Calculated properties

| Formula | Symmetry | Case | Theory | Remark | Result | experiment |
|---|---|---|---|---|---|---|
| magnesium scandium oxide (MgSc<sub>2</sub>O<sub>4</sub>) | #227 | - | evGW0@r2SCAN | - | calculated band-gap energy 6.92 eV | - |
| Zn<sub>2</sub>CdSSe<sub>2</sub> | #8 | - | HSEsol | - | calculated E<sub>g</sub>^dir 1.968 eV | - |
| Ba2LaRuO6 | R-3 | +2% uniaxial strain along [11-20] | hybrid DFT (HSE06) | not the ground state | V/N 15.6 Å3/atom | unstrained Ba2LaRuO6 (P-1): volume 15.59 Å³/atom (diffraction) |
| zirconium molybdenum tungsten nitride (ZrMoW<sub>2</sub>N<sub>2</sub>) | #38 | - | optB86b-vdW | - | V/N 13.2 Å3/atom | - |
| TiNiCuAl | F-43m | +1% biaxial strain in the (001) plane | DFT (PBEsol) | without LO-TO splitting | highest optical phonon frequency at Γ 320 1/cm | - |
| Ta3Ru | Fm-3m | - | AM05+SOC | - | V/N 16.3 Å3/atom | - |
| osmium aluminum oxide (OsAlO<sub>4</sub>) | #14 | - | DFT (r2SCAN) | doubtful | V/N 9.8 Å3/atom | - |
| SnPb<sub>2</sub>MgTe<sub>3</sub>S | #6 | - | DFT (PBEsol) | - | V/N 29.7 Å3/atom | - |
| rubidium sodium tantalum selenide (RbNa<sub>2</sub>TaSe<sub>4</sub>) | #121 | at 4 GPa | DFT (r2SCAN) | - | calculated band-gap energy 2.31 eV | - |
| MoHf<sub>2</sub>SiC<sub>4</sub> | #156 | +1.5% [1-100] uniaxial strain | r2SCAN-L | - | DOS within ~0.2 eV of E<sub>F</sub> 0.299 states/eV per atom; strain energy E<sub>s</sub> 1.696 meV/atom; uniaxial stress (tension positive) 2.765 GPa | - |
| ZrSi<sub>4</sub>C<sub>2</sub>Ge<sub>3</sub> | #44 | - | MACE-MPA-0 (machine-learned potential) | - | bulk modulus K 80 GPa | - |
| SnGeSi | #164 | [11-20], [1-100] shear strain component = +5.4% | DFT (r2SCAN) | - | lowest q = 0 optical phonon frequency ν<sub>opt</sub> (minus sign if imaginary) 43.11 1/cm | - |